{"formula": "elemental sulfur (S)", "sg": "C2/m", "lab value": "S (orthorhombic S8, Fddd): highest zone-centre phonon = 470 cm⁻¹ (powder, Raman)", "xc": "PET-MAD-S 1.6+D3(BJ) (machine-learned potential)", "remark": "without LO-TO splitting", "highest optical phonon frequency at Γ [1/cm]": 728}
{"formula": "full-Heusler MnCo2Si", "case": "+4.5% biaxial strain parallel to (110)", "xc": "DFT (PBEsol)", "remark": "without LO-TO splitting", "highest optical phonon frequency at Γ [1/cm]": 349}
{"formula": "Mg4ZnS3Se2", "sg": "R3m", "case": "-1% biaxial strain parallel to (0001)", "xc": "DFT (PBEsol)", "remark": "without LO-TO splitting", "highest optical phonon frequency at Γ [1/cm]": 399}
{"formula": "AgZn2Ga", "sg": "R3m", "xc": "HSE06 hybrid DFT", "remark": "without LO-TO splitting", "highest optical phonon frequency at Γ [1/cm]": 202}
{"formula": "Y2CuZnBi2O2", "sg": "P-4m2", "xc": "DFT (PBEsol)", "remark": "without LO-TO splitting", "highest optical phonon frequency at Γ [1/cm]": 492}
{"formula": "KLiMgTe2", "sg": "I-4m2", "xc": "DFT (PBEsol)", "remark": "without LO-TO splitting", "highest optical phonon frequency at Γ [1/cm]": 324}
{"formula": "silver orthothiophosphate (Ag3PS4)", "sg": "Pmn21", "xc": "DFT (PBEsol)", "remark": "without LO-TO splitting", "highest optical phonon frequency at Γ [1/cm]": 520}
{"formula": "Ag4Al", "sg": "Immm", "case": "at 10 gigapascals", "xc": "PET-OMAD-S (machine-learned potential)", "remark": "without LO-TO splitting", "highest optical phonon frequency at Γ [1/cm]": 257}